CdPb3Se4 [I4/mmm], at a pressure of 8 GPa by SG4 → volume 24.0 Å³/atom
CuMnSi4V10 [I-42m], at a pressure of 20 GPa by LDA → density of states within about 0.4 eV of the Fermi level 0.703 states/eV per atom
CaCl4Mn [P2/m] by rev-vdW-DF2 → magnetic moment 0.83 μB/atom
weberite-type Gd3NbO7 [C2221], at a pressure of 5 GPa by PBEsol → longest distance from Gd to its first shell of neighbours 2.427 Å, change in volume -3.481 %
AgCo [R-3m], biaxial ε∥ = +1.6%, (0001) plane by PBEsol+DMFT → calculated band gap 0.00 eV
MgCd3SeSTe2 [Cm] by HSE06 → formation energy -0.81 eV/atom
NiTa2 [I4/mmm], same cell size and shape as Ta2Pt by PBEsol → density of states within about 0.2 eV of the Fermi level 1.043 states/eV per atom, mean Fermi velocity 3.646 10⁵ m/s, elastic constant C11 226.0 GPa, elastic constant C12 123.4 GPa, elastic constant C13 98.84 GPa, elastic constant C33 218.8 GPa
C3Ge2 [Imma] by r2SCAN+D3(BJ) → volume 12.3 Å³/atom
Rb3SiTe3 [C2/m], same cell size and shape as K3SiTe3 by PBEsol → bulk modulus 22 GPa
OPb [Cmce], same cell size and shape as SnO by r2SCAN+rVV10 → electron effective mass 0.30 m_e
F4Ge [C2/c], biaxial ε∥ = +1%, (010) plane by HSE06+D3 → lattice constant a 9.285 Å, lattice constant b 4.448 Å, lattice constant c 8.630 Å, density 3.108 g/cm³, mean distance to the nearest neighbour 1.690 Å, shortest distance from F to its first shell of neighbours 1.690 Å [measured: unstrained F4Ge (I-43m): density = 3.148 g/cm³ (solid)]
alpha-MoB2 [P6/mmm], +3% biaxial strain in the (11-20) plane by HSE06 → volume 9.0 Å³/atom [measured: unstrained MoB2 (P6/mmm): volume = 8.14 Å³/atom (diffraction)]
NiSi2 [Fm-3m], -1.5% biaxial strain in the (001) plane by r2SCAN (remark: doubtful) → energy relative to the unstrained cell 2.009 meV/atom
C18H14O2Se2 [P-1], +3% biaxial strain in the (001) plane by HSE06+D3 → calculated smallest direct gap 1.714 eV, energy relative to the unstrained cell 0.369 meV/atom, mean in-plane stress, positive in tension 0.290 GPa
C2Cr2TiV [P63/mmc], same cell size and shape as TiCr2AlC2 by PBEsol (remark: doubtful) → magnetic moment 0.06 μB/atom
Co5Zr [F-43m], uniaxially strained by -1.2% along [111] by r2SCAN → density of states within about 0.2 eV of the Fermi level 1.100 states/eV per atom, spin polarisation near the Fermi level -62.74 %, largest spin moment on one atom 1.885 μB, orbital moment of the most magnetic element 0.084 μB, energy relative to the unstrained cell 1.335 meV/atom, uniaxial stress, positive in tension -2.797 GPa